First-principles data

When cubic Fe₂ZrGe in Fm3̄m, cubic is calculated with vdW-DF, the G_Hill is 89.84 GPa, the Hill Young's modulus E_H is 229.8 GPa, the elastic modulus C11 is 301.4 GPa, the elastic modulus C12 is 108.8 GPa, the elastic modulus C44 is 85.77 GPa and the VRH Poisson's ratio is 0.279.
When tetragonal Mo₇Ni in P4/mmm, tetragonal is calculated with EAM (force field), the G_Hill is 110.9 GPa, the Hill Young's modulus E_H is 286.2 GPa, the elastic modulus C11 is 375.4 GPa, the elastic modulus C12 is 160.3 GPa, the elastic modulus C13 is 149.0 GPa and the elastic modulus C33 is 374.9 GPa.
We ran SevenNet-0 (machine-learned potential) on Lu5CSe4 in I4/m and found that its G_Hill is 36.15 GPa, its Hill Young's modulus E_H is 92.97 GPa, its VRH Poisson's ratio is 0.286, its polycrystalline longitudinal elastic wave velocity v_l is 3.583 km s⁻¹, its aggregate shear-wave velocity V_S is 1.962 km s⁻¹ and its Debye temperature (elastic) is 235.1 K.
We ran MACE-MPA-0 (machine-learned potential) on tetragonal Sn₇Fe₅ in I4mm, tetragonal and found that its G_Hill is 38.48 GPa, its Hill Young's modulus E_H is 99.63 GPa, its elastic modulus C11 is 132.3 GPa, its elastic modulus C12 is 71.61 GPa, its elastic modulus C13 is 48.17 GPa and its elastic modulus C33 is 129.4 GPa.
When hexagonal NiVSi in P6₃/mmc, hexagonal is calculated with SevenNet-l3i5 (machine-learned potential), the G_Hill is 87.73 GPa, the Hill Young's modulus E_H is 238.5 GPa, the relative energy vs. the Pnma polymorph is 61.88 meV atom⁻¹, the VRH Poisson's ratio is 0.359, the polycrystalline longitudinal elastic wave velocity v_l is 7.936 km s⁻¹ and the aggregate shear-wave velocity V_S is 3.722 km s⁻¹.
We ran SevenNet-0+D3(BJ) (machine-learned potential) on HfPtO4 in C2/m and found that its G_Hill is 34.01 GPa, its Hill Young's modulus E_H is 84.60 GPa, its relative energy vs. the I41md polymorph is 128.6 meV atom⁻¹ and its VRH Poisson's ratio is 0.244.
When B2 AlNi in Pm3̄m, cubic is calculated with CHGNet 0.3.0 (machine-learned potential), the G_Hill is 23.18 GPa, the Hill Young's modulus E_H is 66.33 GPa, the elastic modulus C11 is 164.1 GPa, the elastic modulus C12 is 154.6 GPa, the elastic modulus C13 is 154.8 GPa and the elastic modulus C33 is 180.7 GPa. Measurements on AlNi (Pm-3m) find a shear modulus of 71.5 GPa (polycrystal, 295 K), a Young's modulus of 188 GPa, a C11 of 199 GPa and a C12 of 137 GPa.
We ran MACE-MPA-0 (machine-learned potential) on rhombohedral Al₆NAs₅ in R3, rhombohedral and found that its G_Hill is 29.26 GPa, its Hill Young's modulus E_H is 77.88 GPa, its elastic modulus C11 is 116.8 GPa, its elastic modulus C12 is 61.75 GPa, its elastic modulus C13 is 48.73 GPa and its elastic modulus C33 is 139.1 GPa.